First-principles data

zinc aluminate spinel (Fd-3m); PBEsol (remark: without LO-TO splitting); highest optical phonon frequency at Γ: 752 1/cm [experiment: highest zone-centre phonon = 758 cm⁻¹ (single crystal, Raman)]
C15 LuFe2 (Fd-3m); PBE; lattice parameter a: 7.146 Å [experiment: a = 7.222 Å (C15 Cu2Mg type)]
Heusler Ni2HfGa; r2SCAN; lattice parameter a: 6.024 Å [experiment: a = 6.045 Å (diffraction)]
β-FeB (Pnma); vdW-DF3-opt2; lattice parameter a: 5.378 Å; b lattice parameter: 2.936 Å; unit-cell edge length c: 3.972 Å [experiment: a = 5.51, b = 2.95, c = 4.06 Å (powder, room-temperature XRD, on the paper's own axes)]
orthorhombic Cs2CuCl4 (cesium tetrachlorocuprate) (Pnma); LDA; calculated energy band gap: 0.28 eV
alpha-pentatantalum trisilicide; optB88-vdW; lattice parameter a: 6.558 Å; unit-cell edge length c: 11.927 Å [experiment: a = 9.88, c = 5.06 Å (β, W5Si3 type)]
zinc-blende GaP (F-43m); BEEF-vdW; c33: 122 GPa; c44: 63.7 GPa; c66: 63.7 GPa [experiment: C44 = 70.5 GPa (single crystal, 298 K)]
calcite-type cobalt carbonate; optB88-vdW; E_form: -1.26 eV/atom [experiment: formation enthalpy = -713 kJ/mol (298 K)]
nantokite (copper(I) chloride), single point on the r2SCAN geometry; DD-r2SCANH with spin-orbit coupling; calculated energy band gap: 3.05 eV [experiment: band gap = 3.4 eV (4 K)]
fcc gold; HSE06+D3; average volume per atom: 16.7 Å3/atom [experiment: volume = 16.96 Å³/atom (diffraction)]
monoclinic NaLiHSiB3O8 (P2_1/c); B3LYP; calculated minimum direct band gap: 7.31 eV
tetragonal Tl2TeBr6 (P4/mnc); LAK; average volume per atom: 34.9 Å3/atom [experiment: volume = 33.10 Å³/atom (diffraction)]
rhombohedral LiNO3 (lithium nitrate) (R-3c); HSE06+D3; calculated minimum direct band gap: 5.69 eV
L21 Cu2MnAl; revPBE; average volume per atom: 13.4 Å3/atom [experiment: volume = 13.17 Å³/atom (diffraction)]
CsCl-type TiCo; optB86b-vdW; lattice parameter a: 2.957 Å [experiment: a = 2.994 Å (bcc, 298 K)]
α-AgGaO2 (R-3m); revPBE; orientation-averaged shear modulus G: 44.2 GPa; polycrystalline Young's modulus E: 119 GPa; isotropic Poisson ratio ν: 0.342; c11: 204 GPa; c12: 75.7 GPa; c13: 60.0 GPa